Computed values

At the DFT (PBEsol) level, Ru4GeSi3 (R3) shows an elastic constant C33 of 398.7 GPa and an elastic constant C44 of 96.35 GPa. At the WC level, NbWIr6 (P-6m2) (+2% uniaxial strain along [0001], other dimensions held) shows a theoretical band gap of 0.00 eV. At the PET-MAD-S 1.6+D3(BJ) (machine-learned potential) level, AgNa4F3Br2 (No. 71) (+1% axial strain in the [010] direction) shows a volume of 17.9 Å³ per atom. According to PBE+U, NaMnAlF6 (P321) has a formation energy of -3.41 eV per atom. According to DFT (PBEsol), MoSi2-type CuHf2 (No. 139) has a density of 12.92 g/cm³, a mean distance to the nearest neighbour of 2.803 Å, a lattice constant a of 3.134 Å, a lattice constant c of 11.01 Å and a mean distance from the Cu site to its 12 nearest neighbours of 2.914 Å. In experiments on CuHf2 (I4/mmm), a = 3.17, c = 11.133 Å (MoSi2 type). According to PET-MAD-S 1.6 (machine-learned potential), GaInSe3 (No. 8) (remark: doubtful: it relaxed to a cell whose proportions differ from the given one's by over 8%) has a formation energy of -0.60 eV per atom. According to DFT (PBEsol), CrCdSe2 (No. 160) (+2% axial strain in the [11-20] direction) has a density of states within about 0.2 eV of the Fermi level of 0.539 states/eV per atom, a mean Fermi velocity of 2.926 10⁵ m/s, a spin polarisation near the Fermi level of 100 %, a largest spin moment on one atom of 3.583 μB, an energy relative to the unstrained cell of 0.843 meV/atom and a uniaxial stress, positive in tension of 0.531 GPa. According to DFT (PBE), SnMo2TaSe3S5 (No. 156) has a theoretical band gap of 0.00 eV. According to PET-MAD-S 1.6+D3(BJ) (machine-learned potential), half-Heusler TiCoSb (F-43m) (+2.4% uniaxial strain along [110]) has an energy relative to the unstrained cell of 5.812 meV/atom and a uniaxial stress, positive in tension of 4.731 GPa. At the MACE-MPA-0+D3(BJ) (machine-learned potential) level, α-cristobalite SiO2 (P41212) shows an energy relative to the P3221 structure of 11.16 meV/atom. According to EAM (force field), B2 MoW (-0.75% equibiaxial strain in (001)) has a volume of 15.8 Å³ per atom. According to MS2, carborundum (No. 187) (remark: doubtful: it includes the strain energy of another functional's geometry) has an energy relative to the Cm structure of 500.6 meV/atom. At the SevenNet-0 (machine-learned potential) level, VTa3C4 (No. 221) shows a lowest optical phonon at the zone centre (negative if imaginary) of 79.82 cm⁻¹. At the PET-OMAD-S (machine-learned potential) level, LiHNb2O6 (No. 146) (remark: without LO-TO splitting) shows a highest zone-center phonon of 1234 cm⁻¹. At the DFT (PBE) level, Ni8CoFe2Mn (No. 25) shows a density of states within about 0.4 eV of the Fermi level of 0.844 states/eV per atom, a spin polarisation near the Fermi level of -37.92 % and a largest spin moment on one atom of 3.285 μB. According to DFT (PBE), delta-tantalum mononitride has a volume of 10.8 Å³ per atom. In the lab, TaN (P6/mmm) shows a volume of 11.28 Å³/atom (diffraction). At the PW91 level, Al4AsPSb2 (No. 1) (remark: doubtful: it includes the strain energy of another functional's geometry) shows a formation energy of -0.37 eV per atom. According to DFT (PBE), MoTiN2 (No. 187) (+0.8% equibiaxial strain in (0001)) has a strain normal to the (0001) plane of -0.298 %. According to GLLB-SC, GeSi2O6 (No. 21) has an electron effective mass of 0.61 electron masses. According to DFT (PBEsol), B1 yttrium monosulphide (under 4.5 GPa) has a lattice constant a of 5.386 Å, a density of 5.143 g/cm³, a mean distance to the nearest neighbour of 2.693 Å, a shortest distance from S to its first shell of neighbours of 2.693 Å, a longest distance from S to its first shell of neighbours of 2.693 Å and a change in volume of -3.914 %. Measurements on YS (Fm-3m) at ambient pressure find a = 5.487 Å (diffraction) and a density of 4.95 g/cm³. According to rigid-ion Morse (force field), cobalt(II) orthosilicate (No. 227) (-0.5% equibiaxial strain in (001)) has an energy relative to the unstrained cell of 0.447 meV/atom and a mean in-plane stress, positive in tension of -1.493 GPa. According to PBE+U, NiCoCu2F6 (No. 148) has a volume of 11.9 Å³ per atom. According to DFT (PBEsol), NbVLi2O6 (No. 146) (remark: doubtful) has an electron effective mass of 2.11 electron masses. At the LAK level, VNb (No. 65) shows a volume of 16.5 Å³ per atom.